MgHg4S5 (space group R3m, #160); MACE-MPA-0 (machine-learned potential); elastic stiffness c44 12.65 GPa
Ti2RuFe (space group P4/mmm); MACE-MPA-0 (machine-learned potential); elastic stiffness c44 78.21 GPa; Poisson's ratio (Hill) 0.272; polycrystalline longitudinal elastic wave velocity vl 6.595 km/s; speed of sound (shear waves, polycrystal) 3.693 km/s; elastic-constant Debye temperature TD 509.8 K
SiGe (space group P3m1, #156); SevenNet-l3i5 (machine-learned potential); elastic stiffness c44 35.44 GPa; Poisson's ratio (Hill) 0.291; Vickers hardness (empirical model) 5.814 GPa; polycrystalline longitudinal elastic wave velocity vl 5.861 km/s; speed of sound (shear waves, polycrystal) 3.184 km/s; elastic-constant Debye temperature TD 377.3 K
iron (space group Fm-3m, #225); revPBE (remark: doubtful); elastic stiffness c44 231.8 GPa; Poisson's ratio (Hill) 0.246; polycrystalline longitudinal elastic wave velocity vl 7.420 km/s; speed of sound (shear waves, polycrystal) 4.304 km/s; elastic-constant Debye temperature TD 651.6 K; vs lab value: Fe (Im-3m): Poisson's ratio = 0.293 (293 K), longitudinal speed of sound = 5900 m/s (298 K), transverse speed of sound = 3.23 km/s (polycrystal, 293 K); Fe (bcc, Im-3m): Debye temperature = 457 K (0 K, calorimetric)
B2S2Te (space group I41md); PET-MAD-S 1.6 (machine-learned potential); elastic stiffness c44 64.78 GPa; Poisson's ratio (Hill) 0.154; polycrystalline longitudinal elastic wave velocity vl 6.175 km/s; speed of sound (shear waves, polycrystal) 3.947 km/s; elastic-constant Debye temperature TD 502.1 K
In3SbS3 (space group R3c, #161); PET-OMAD-S (machine-learned potential); elastic stiffness c44 16.72 GPa; Poisson's ratio (Hill) 0.305; polycrystalline longitudinal elastic wave velocity vl 3.643 km/s; speed of sound (shear waves, polycrystal) 1.930 km/s; elastic-constant Debye temperature TD 221.0 K
In4Se3S (space group P3m1, #156); PET-MAD-S 1.6+D3(BJ) (machine-learned potential); elastic stiffness c44 8.95 GPa; Poisson's ratio (Hill) 0.281
Fe2CoMn (space group P4/mmm, #123); MACE-MPA-0 (machine-learned potential); elastic stiffness c44 111.6 GPa; Poisson's ratio (Hill) 0.286; polycrystalline longitudinal elastic wave velocity vl 4.875 km/s; speed of sound (shear waves, polycrystal) 2.667 km/s; elastic-constant Debye temperature TD 396.0 K
In (space group Im-3m); vdW-DF-cx; elastic stiffness c44 8.70 GPa; Poisson's ratio (Hill) 0.464; vs lab value: In (I4/mmm): Poisson's ratio = 0.45 (polycrystal, ultrasonic pulse-echo)
Ni3SeO6 (space group R3, #146); PET-OMat-S (machine-learned potential) (remark: not the ground state); elastic stiffness c44 74.11 GPa
Fe2Co4PbSi (space group R-3m, #166); MACE-MPA-0 (machine-learned potential); elastic stiffness c44 58.63 GPa; Poisson's ratio (Hill) 0.334; polycrystalline longitudinal elastic wave velocity vl 5.215 km/s; speed of sound (shear waves, polycrystal) 2.601 km/s; elastic-constant Debye temperature TD 372.3 K
TiMoCo6 (space group P-6m2, #187); SevenNet-l3i5 (machine-learned potential); elastic stiffness c44 55.74 GPa; Poisson's ratio (Hill) 0.372; polycrystalline longitudinal elastic wave velocity vl 5.694 km/s; speed of sound (shear waves, polycrystal) 2.570 km/s; elastic-constant Debye temperature TD 382.0 K